{"compound": "Ag4SF2", "space_group": "P21/m, #11", "method": "DFT (r2SCAN)", "permittivity at 633 nm (ε1)": 7.2, "permittivity at 633 nm (ε2)": 3.2}
{"compound": "SrCsAs", "space_group": "Pnma, #62", "method": "r2SCAN+rVV10", "formation energy [eV/atom]": -1.0}
{"compound": "PtLa3K3O8", "space_group": "R-3m, #166", "method": "r2SCAN shifted to the HSE06 gap", "refractive index at long wavelengths": 1.91, "electronic permittivity": 3.64, "refractive index at 589 nm": 1.96, "birefringence at long wavelengths": 0.159, "birefringence at 589 nm": 0.179, "Abbe number": 25}
{"compound": "TbCsSiS4", "space_group": "P212121, #19", "method": "r2SCAN+rVV10", "volume [Å³/atom]": 26, "expt.": "volume 26.80 Å³/atom (diffraction)"}